First-principles data

NaCaTeI in R3m, #160
functional: HSE06
calculated band-gap energy: 3.42 eV

B2PSb in R3m, #160
functional: HSE06
calculated band-gap energy: 0.98 eV

rutile-type calcium bromide
functional: DD-r2SCANH
calculated band-gap energy: 7.21 eV

ordered Sc0.75Ga0.25N in I4/mmm, #139, at a pressure of 2.5 GPa
functional: HSE06
calculated band-gap energy: 1.61 eV

Cd3MgS2Te2 in R3m, #160
functional: LDA
calculated band-gap energy: 0.00 eV

KCsMg2P2 in P4mm, #99
functional: PBEsol
calculated band-gap energy: 1.51 eV

Mg2AgInSe4 in I-42m, #121, +1.5% (100) biaxial strain, out-of-plane dimension fixed
functional: HSE06
calculated band-gap energy: 2.08 eV

Ba3Y in Pmm2
functional: HSE06
calculated band-gap energy: 0.00 eV

ordered Mg0.75Cd0.25S in P-43m, #215
functional: r2SCAN
calculated band-gap energy: 3.29 eV

ordered In0.4Al0.6As in I-4m2, #119
functional: HSE06
calculated band-gap energy: 1.60 eV

BeCdSeTe in Pmm2, #25, ε_[001] = +0.5%, uniaxial
functional: PBEsol0
calculated band-gap energy: 2.39 eV

orthorhombic copper zinc silicon sulfide, (001) biaxial strain, ε = +1.5%
functional: PBEsol+U
calculated band-gap energy: 1.62 eV
experiment: unstrained Cu2ZnSiS4 (wurtz-stannite, Pmn21): band gap = 2.97 eV (300 K, indirect)

Cs2MoCl4Br2 in I4/mmm, #139
functional: r2SCAN+SOC
remark: doubtful: the gap is so narrow that the bands may be crossed or inverted
calculated band-gap energy: 0.08 eV

GeSiC2 in R3m
functional: B3LYP
calculated band-gap energy: 1.84 eV

Lu2CS in P6_3/mmc, #194
functional: r2SCAN
remark: doubtful: so small a gap may close between the k-points
calculated band-gap energy: 0.10 eV

CBrN in Pmmn, #59, at a pressure of 2 GPa
functional: DD-RSH-CAM
calculated band-gap energy: 8.02 eV

magnesium germanium nitride (MgGeN2) in I-42d, #122
functional: optB88-vdW
calculated band-gap energy: 2.70 eV
experiment: MgGeN2 (Pna21): band gap = 4.28 eV (film, optical transmittance)

MoNi4 in I4/m, #87, (001) biaxial strain, ε = -1.5%
functional: HISS
calculated band-gap energy: 0.00 eV
experiment: unstrained MoNi4 (I4/m): band gap = 0 eV (metallic, no gap)

ZrAuIn in F-43m, #216, (111) biaxial strain, ε = -1.5%
functional: vdW-DF3-opt2
calculated band-gap energy: 0.38 eV

SrRhGa in P4/nmm, #129, +1.5% (001) biaxial strain, out-of-plane dimension fixed
functional: r2SCAN+SOC
calculated band-gap energy: 0.00 eV

RbCdAs in P4/nmm, on the lattice of KCdAs
functional: PBEsol
calculated band-gap energy: 0.28 eV

Bi2OTe2 in C2/m, #12
functional: DD-r2SCANH
calculated band-gap energy: 0.70 eV

Ba2Lu2O5 in P4/mmm, #123
functional: mTASK
calculated band-gap energy: 4.20 eV

thortveitite-type yttrium disilicate, (100) biaxial strain, ε = +1.5%
functional: HSE06
calculated band-gap energy: 6.57 eV

B1 sodium bromide
functional: HSE06@PBE
calculated band-gap energy: 5.32 eV
experiment: optical gap = 6.7 eV (lowest absorption peak)

ottemannite Sn2S3 in Pnma, -1.5% biaxial strain in the (001) plane, other dimensions held
functional: DD-RSH-CAM+SOC
calculated band-gap energy: 1.19 eV
experiment: unstrained Sn2S3 (Pnma): band gap = 1.1 eV (single crystal, XPS and inverse photoemission)

NiSn in P6_3/mmc, #194
functional: HISS
calculated band-gap energy: 0.00 eV

CaSbO2Cl in P2_1/m, #11
functional: HSE06
calculated band-gap energy: 4.40 eV

Ga5AlP4Bi2 in Pmm2
functional: r2SCAN+SOC
remark: doubtful: the gap is so narrow that the bands may be crossed or inverted
calculated band-gap energy: 0.04 eV

In3Ga in Pm-3m
functional: HISS+SOC
calculated band-gap energy: 0.00 eV

PtPd2Al in Fmmm, #69
functional: HISS
calculated band-gap energy: 0.00 eV

CuAuZnGeSe4 in I-4, #82, in the CuAuZnGeS4 lattice
functional: HSE06
calculated band-gap energy: 1.18 eV